Lu(CH3ON)2(HCO2)3 (C2): theory against experiment

Volume
- measured: 9.54 Å³/atom (293 K, diffraction)
- calculated, DFT-r2SCAN: 9.58 Å³/atom